DFT (PBEsol) predicts that Al2BP3 (P3m1, No. 156) (-1% biaxial strain in the (0001) plane) has a calculated lowest direct bandgap of 1.296 eV.

hybrid DFT (HSE06) gives LiCaCoH6 (F-43m, No. 216) (+2% biaxial strain in the (110) plane, other dimensions held) a calculated lowest direct bandgap of 4.487 eV.

evGW@r²SCAN predicts that SrHfO3 (Imma) (on the lattice of SrPtO3) has a calculated lowest direct bandgap of 6.545 eV. Experiment gives SrHfO3 (Pnma) a band gap of 6.1 eV (film, spectroscopic ellipsometry).

PBE0 gives magnesium boron nitride (P4/mmm, No. 123) (+1.2% shear strain between [110] and [001]) a calculated lowest direct bandgap of 2.215 eV.

HSE06+D3 predicts that Au2In2Se3S (Pm, No. 6) has a calculated lowest direct bandgap of 2.885 eV.

r²SCAN+D3(BJ)+SOC gives titanium disulfide (R-3m, No. 166) (on the lattice of HfS2) a calculated lowest direct bandgap of 0.639 eV.

hybrid DFT (HSE06) gives kesterite-type CZTSe a calculated lowest direct bandgap of 0.776 eV. In experiments on it, the band gap is 0.93 eV (tetragonal (kesterite or stannite), 300 K, spectroscopic ellipsometry).

evGW0@PBEsol predicts that Y6TeO12 (R-3, No. 148) has a calculated lowest direct bandgap of 5.485 eV.

hybrid DFT (HSE06) predicts that magnesium nitride (R-3c, No. 167) (+0.5% uniaxial strain along [0001]) has a calculated lowest direct bandgap of 2.309 eV. As measured, unstrained Mg3N2 (anti-bixbyite, Ia-3) has a band gap of 2.8 eV.

v2-sregTM gives gamma-nitrogen (at 2 GPa) a calculated lowest direct bandgap of 6.883 eV. As measured, N2 (Pa-3) has an optical gap of 8.5 eV (film, 6 K, VUV absorption).

vdW-DF3-opt2 predicts that Mg2ZrO4 (Imma, No. 74) has a calculated lowest direct bandgap of 3.846 eV.

HISS+SOC gives Cs2KRbAu2P2 (Pm, No. 6) (at 8 GPa) a calculated lowest direct bandgap of 1.241 eV.

vdW-DF-cx predicts that LiZn2AlS4 (I-42m, No. 121) has a calculated lowest direct bandgap of 3.039 eV.

r²SCAN0 predicts that Mg2Zn2S3Se (Pm, No. 6) (+1.6% uniaxial strain along [010]) has a calculated lowest direct bandgap of 4.446 eV.

hybrid DFT (HSE06) predicts that InAl2Sb3 (Imm2, No. 44) has a calculated lowest direct bandgap of 1.553 eV.

DD-r²SCANH gives Sr2Ca2SbBiO (I4mm, No. 107) (+2% uniaxial strain along [001], other dimensions held) a calculated lowest direct bandgap of 1.900 eV.

hybrid DFT (HSE06) gives CdHOBr (P63mc, No. 186) (+4.5% biaxial strain in the (0001) plane) a calculated lowest direct bandgap of 2.931 eV.

DFT (r2SCAN) predicts that YSc2AlN4 (Pmmm, No. 47) has a calculated lowest direct bandgap of 0.738 eV.

DD-r²SCANH predicts that SrCaAuSb (F-43m, No. 216) has a calculated lowest direct bandgap of 0.929 eV.

sX-LDA predicts that Sc2AlN3 (P-3m1, No. 164) has a calculated lowest direct bandgap of 2.818 eV.

hybrid DFT (HSE06) predicts that M'-YTaO4 (P2/c) (-2% biaxial strain in the (100) plane) has a calculated lowest direct bandgap of 6.111 eV. In experiments on unstrained YTaO4 (C2/c), the band gap is 5.0 eV (transmittance).

hybrid DFT (HSE06) predicts that CdGePAs (I212121, No. 24) has a calculated lowest direct bandgap of 1.059 eV.

hybrid DFT (HSE06) gives ScNaSSe (R3m, No. 160) (on the lattice of ScAgSSe) a calculated lowest direct bandgap of 3.383 eV.

hybrid DFT (HSE06) predicts that BaIrRhO6 (P312, No. 149) (remark: doubtful) has a calculated lowest direct bandgap of 0.716 eV.

LDA (VWN) gives Ti2PtNiGe2 (R3m, No. 160) (-2% uniaxial strain along [0001]) a calculated lowest direct bandgap of 1.212 eV.

DFT-LDA predicts that Ba2PdSe (R-3m, No. 166) has a calculated lowest direct bandgap of 0.852 eV.

hybrid DFT (HSE06) gives In4AlP5 (I-4, No. 82) a calculated lowest direct bandgap of 1.869 eV. As measured, Al0.2In0.8P (P63mc) has a band gap of 1.8 eV (nanostructure, 300 K, broad cathodoluminescence peak assigned to the shell).

DFT-LDA gives CsNaSeF6 (P312, No. 149) a calculated lowest direct bandgap of 4.486 eV.

TPSSh predicts that TiGe3O8 (P2/m, No. 10) has a calculated lowest direct bandgap of 2.472 eV.

evGW0@r²SCAN gives barium disilicide (P4332, No. 212) (+1.5% uniaxial strain along [001]) (remark: doubtful) a calculated lowest direct bandgap of 0.313 eV. When BaSi2 (Pnma) is measured, the smallest direct gap is 1.39 eV (film, 500 nm, 295 K, direct absorption edge from photocurrent spectrum).

TASK predicts that CsNaMg2As2 (P4mm, No. 99) (on the lattice of CsNaMg2P2) has a calculated lowest direct bandgap of 2.845 eV.

evGW0@r²SCAN gives Ca2ZnO3 (Pnma) a calculated lowest direct bandgap of 5.124 eV.